Calculated properties

DFT-PBEsol gives CrTe2 (chromium ditelluride) (Pnnm) (remark: not the ground state) an electronic density of states near the Fermi level (within about 0.2 eV) of 0.538 states/eV per atom and a largest atomic spin magnetic moment of 2.315 μB.
DFT (LDA) predicts that UMn2Sn2 (I4/mmm) (remark: not the ground state) has a magnetization M of 1.33 μB/atom.
hybrid DFT (HSE06) gives LaInGeN2O2 (P3m1) a calculated electronic band gap of 1.90 eV.
DFT (r2SCAN) predicts that Ta3SnSi (Cmmm) has a volume of 17.6 A^3/atom.
DFT-PBEsol gives MoCo3B2 (P6/mmm) a ΔEf of -0.26 eV per atom.
DFT-PBEsol gives SnO2 (tin dioxide) (Pnma) a volume of 11.7 A^3/atom. In experiments on SnO2 (P42/mnm), the volume is 11.92 Å³/atom (diffraction).
hybrid DFT (HSE06) predicts that Pd3In2Sn3 (R-3m) (at 10 GPa) has a volume of 18.6 A^3/atom.
EV93 predicts that OsN3O3Br (P63mc) (remark: doubtful) has a one-third of the trace of the high-frequency dielectric tensor of 3.066 and a n∞ (orientational average) of 1.751.
hybrid DFT (HSE06) gives anatase titanium dioxide (uniaxially strained by -1.5% along [100]) a cell length c of 9.690 Å, a mass per unit volume of 3.915 g/cm³, a ⟨dNN⟩ of 1.916 Å, a shortest O–X distance (X in the first shell) of 1.907 Å, a longest O bond length in the first coordination shell of 2.007 Å and an avg. transverse strain εT of 0.609 %. In experiments on unstrained TiO2 (anatase, I41/amd), a = 3.78, c = 9.49 Å and the density is 3.84 g/cm³.
DFT (r2SCAN) predicts that Sr3PtIn3Sn2 (P-62m) (uniaxially strained by -1% along [0001]) has a volume of 27.7 A^3/atom.
SevenNet-0 (machine-learned potential) gives Ag2CuSn (Fm-3m) (remark: without LO-TO splitting) a maximum zone-center phonon frequency (no LO-TO splitting) of 129 cm-1.
DFT-PBEsol predicts that Ba2MgSeO6 (Fm-3m) (remark: doubtful) has a hole effective mass mh* harmonically averaged over directions of 1.309 mₑ.